Computed values

Calculations on Ga4AlBAs6 (Cm, monoclinic) with MACE-MPA-0 (machine-learned potential) yield an incompressibility of 69 GPa.

Calculations on MgTe (F-43m) with DFT-LDA yield an incompressibility of 39 GPa.

With rVV10, we obtain for rock-salt indium nitride an incompressibility of 151 GPa. Measurements on it find a bulk modulus of 163 GPa (rock-salt, high-pressure phase, zero-pressure value, energy-dispersive XRD).

Calculations on BaSrNb2O6 (P4/mmm, tetragonal) with DFT (PBE) yield an incompressibility of 172 GPa.

Calculations on NiSi2 (Fm-3m) with vdW-DF-cx yield an incompressibility of 145 GPa.

Calculations on rock-salt LaO (Fm-3m) with AM05 yield an incompressibility of 137 GPa.

With SevenNet-0+D3(BJ) (machine-learned potential), we obtain for La2LuAlO6 (R-3, rhombohedral) an incompressibility of 161 GPa.

With PBE+D4, we obtain for RbLi2Sb (Fm-3m, cubic) an incompressibility of 25 GPa.

With SevenNet-l3i5 (machine-learned potential), we obtain for TaPO (C2/m, monoclinic) an incompressibility of 110 GPa.

Calculations on ordered Mg0.75Zn0.25Se (P4/mmm, tetragonal) with optB88-vdW yield an incompressibility of 62 GPa.

With PET-OMat-S (machine-learned potential), we obtain for NbSiC2 (Ima2, orthorhombic) an incompressibility of 183 GPa.

With CHGNet 0.3.0 (machine-learned potential), we obtain for Bi2O2Te (bismuth oxytelluride) (I4/mmm, tetragonal) an incompressibility of 71 GPa.

Calculations on rock-salt zirconium nitride (Fm-3m, cubic) with DFT (PBEsol) yield an incompressibility of 270 GPa. In experiments on ZrN (Fm-3m), the bulk modulus is 249 GPa (cubic rocksalt).

With PET-OMat-S (machine-learned potential), we obtain for Mn2Se3 (R-3, rhombohedral) an incompressibility of 62 GPa.

Calculations on ordered Sn0.5Ge0.5O2 (Cmmm, orthorhombic) with PBEsol+U yield an incompressibility of 218 GPa.

Calculations on Lu2FeCoC2 (Pmmm, orthorhombic) with PET-OMat-S (machine-learned potential) yield an incompressibility of 140 GPa.

Calculations on rock-salt scandium nitride with DFT (PBE) yield an incompressibility of 199 GPa. When it is measured, the bulk modulus is 221 GPa (powder, synchrotron XRD in a diamond anvil cell to 53.9 GPa).

Calculations on rock-salt yttrium antimonide (lattice parameters set to YBi values) with DFT (PBEsol) yield an incompressibility of 52 GPa. As measured, unstrained YSb (NaCl type, Fm-3m) has a bulk modulus of 66 GPa.

With PET-OMAD-S (machine-learned potential), we obtain for Cu7Ga (P2/m, monoclinic) an incompressibility of 140 GPa.

With PET-OMat-S (machine-learned potential), we obtain for ScNbMnCo (P4mm, tetragonal) an incompressibility of 143 GPa.

Calculations on Pb2Ge5C (P3m1, trigonal) with MACE-MPA-0 (machine-learned potential) yield an incompressibility of 53 GPa.

With SevenNet-0 (machine-learned potential), we obtain for CoNiCu (P3m1, trigonal) an incompressibility of 170 GPa.

Calculations on HfCr4C5 (R-3m) with PET-OMat-S (machine-learned potential) yield an incompressibility of 230 GPa.

With MACE-MPA-0 (machine-learned potential), we obtain for CaCu2SnSe4 (I-4, tetragonal) an incompressibility of 46 GPa.